Simulation summary

PBEsol gives PtNiGe2 in Pmc21, #26 (-1% uniaxial deformation along [001]) a mean density of states in a window of roughly ±0.2 eV centred on EF of 0.312 states/eV per atom.

rev-vdW-DF2 gives Al2PSb in P-4m2 (+2.4% uniaxial strain along [100], other dimensions held) a softest optical mode frequency at q = 0 (negative if unstable) of 99.97 cm⁻¹.

PBE gives WMo in Cmmm (+1% biaxial strain in the (010) plane) a lattice constant a of 3.202 Å, a cell length b of 4.452 Å, a c-axis length of 4.537 Å, a mass density of 14.37 g/cm3, a ⟨dNN⟩ of 2.742 Å and a shortest center-to-vertex distance in the W coordination polyhedron of 2.742 Å.

PBEsol predicts that Cd3SiGe2N6 in C2/m, #12 has an effective mass of electrons of 0.14 m_0.

PBEsol gives ordered CdS0.5Se0.5 in P63mc, #186 a formation energy from the elements of -0.59 eV per atom.

PBEsol predicts that WSiC2 in P3m1, #156 has an average volume per atom of 11.5 Å^3/atom.

PET-MAD-S 1.6 (machine-learned potential) predicts that ThCu2Pb2 in P4/nmm, #129 (remark: without LO-TO splitting) has a top zone-centre optical mode of 212 cm⁻¹.

PET-OMat-S (machine-learned potential) predicts that Ge2Sc2Se2Te3 in Cm (remark: without LO-TO splitting) has a top zone-centre optical mode of 218 cm⁻¹.

r2SCAN+rVV10 predicts that ordered MgZr0.5Ti0.5O3 in P4/mmm, #123 has a c33 of 357.1 GPa and a c44 of 58.33 GPa.

MACE-MPA-0+D3(BJ) (machine-learned potential) predicts that ordered Ca0.5Sr0.5SnO3 in Amm2, #38 has a formation energy from the elements of -2.42 eV per atom.

PBE+D3(BJ) gives ZrSnS4 in P2/m, #10 (+2% uniaxial deformation along [001]) an energy difference ΔE with respect to the unstrained lattice of 2.576 meV atom⁻¹ and a σ_uniaxial (tensile > 0) of 1.886 GPa.

r²SCAN predicts that Li4SrSe2Br2 in P4/mmm, #123 has a reciprocal of the direction-averaged inverse hole effective mass of 0.899 m_0.

r²SCAN predicts that Hf2Ti2CN3 in Cm has a shortest center-to-vertex distance in the N coordination polyhedron of 2.177 Å and a longest N–neighbour distance in the first coordination sphere of 2.244 Å.

As measured, GeO2 (P42/mnm) has a = 4.395, c = 2.86 Å (X-ray diffraction) and a density of 6.239 g/cm³ (tetragonal, 298 K). PBEsol gives rutile germania in P42/mnm, #136 a lattice constant a of 4.424 Å, a c-axis length of 2.884 Å, a mass density of 6.158 g/cm3 and a ⟨dNN⟩ of 1.883 Å.

r²SCAN gives ordered Rb0.5Na3.5MnO3 in C2/m, #12 a magnetization M of 0.00 μB per atom.

MACE-MPA-0 (machine-learned potential) predicts that VNbCSi in R3m has an average volume per atom of 13.1 Å^3/atom.

PBE predicts that CoAg in P-6m2, #187 has a magnetization M of 0.88 μB per atom.

PBE predicts that Cu2MgSnS4 in I-4 (+3% biaxial strain in the (001) plane, other dimensions held) has a ⟨dNN⟩ of 2.408 Å, a shortest center-to-vertex distance in the Mg coordination polyhedron of 2.511 Å and a longest Mg–neighbour distance in the first coordination sphere of 2.511 Å.

Experiment gives unstrained BaCd2P2 (P-3m1) a band gap of 1.46 eV (powder, photoluminescence). HSE06 gives BaCd2P2 in P-3m1, #164 (fixed BaCd2As2 cell) a calculated band gap of 1.08 eV.

PBEsol predicts that HfSi3C4 in R3m, #160 has an effective mass of electrons of 0.70 m_0.

When Ni2CuSn (Fm-3m) is measured, the volume is 13.05 Å³/atom (diffraction). PET-OMat-S (machine-learned potential) gives Ni2CuSn in Pm-3m, #221 an average volume per atom of 13.4 Å^3/atom.

PBEsol gives Cr2AlB2 MAB phase a mean density of states in a window of roughly ±0.2 eV centred on EF of 0.475 states/eV per atom.

PBE gives ordered MgS0.5Te0.375Se0.125 in P3m1, #156 a formation energy from the elements of -1.15 eV per atom.

SevenNet-l3i5 (machine-learned potential) gives YLaAl2O6 in P-3m1, #164 (remark: without LO-TO splitting) a top zone-centre optical mode of 812 cm⁻¹.